Simulation summary

Fe2MoO6 [R3m, No. 160] by HSE06 hybrid DFT → volume 14 Å³/atom
ScGe3As5 [C2/m] by r²SCAN+rVV10 → volume 23 Å³/atom
AlV2O4 [Cm, No. 8] by r²SCAN+U → volume 10 Å³/atom; vs experiment: AlV2O4 (Fd-3m): volume 9.82 Å³/atom (diffraction)
BiVSiO6 [P21/c, No. 14] by r²SCAN+rVV10 → volume 13 Å³/atom